SnS2, two-dimensional (2D) nanosheet
functional: PBEsol+D3(BJ)
harmonic mean of the directional hole effective masses: 0.431 m₀

CaCu5-type LaCo5 (space group P6/mmm)
functional: PBE
average volume per atom: 14.5 Å3/atom
experiment: volume 14.96 Å³/atom (diffraction)

Cd2Zn6S6TeSe (space group Pm), under biaxial strain of +3% in the (100) plane, other dimensions fixed
functional: LDA
calculated direct band gap: 0.333 eV

Nb7Co6 (space group R-3m)
functional: LDA
near-Fermi-level density of states (DOS, window half-width ≈ 0.4 eV): 1.127 states/eV per atom

ordered Sc0.5In0.5N (space group P4/mmm), -3% [110] uniaxial strain, lateral dimensions fixed
functional: HSEsol
calculated direct band gap: 2.164 eV

TiNbCo4Al2 (space group Pmm2), +1% uniaxial strain parallel to [001]
functional: PBEsol
average volume per atom: 12.6 Å3/atom

Li2TaPO6 (space group P4/m)
functional: GW (G₀W₀@PBE)
calculated direct band gap: 4.529 eV

CuFeHf2O6 (space group R3)
functional: PBE+U
magnetization M: 0.50 μB per atom

WReS4 (space group P-6m2)
functional: LDA
near-Fermi-level density of states (DOS, window half-width ≈ 0.2 eV): 0.533 states/eV per atom

HfZrTi2O8 (space group P2/m)
functional: PBE
electron effective mass m*: 1.03 m₀

Ti5Ge3 (space group P63/mcm), -3% uniaxial strain along [0001]
functional: SevenNet-0 (machine-learned potential)
elastic strain energy: 6.334 meV/atom
uniaxial tensile stress (negative in compression): -4.167 GPa

TeMoO6 (space group Pmm2), P = 12 GPa
functional: LDA
near-Fermi-level density of states (DOS, window half-width ≈ 0.2 eV): 0.037 states/eV per atom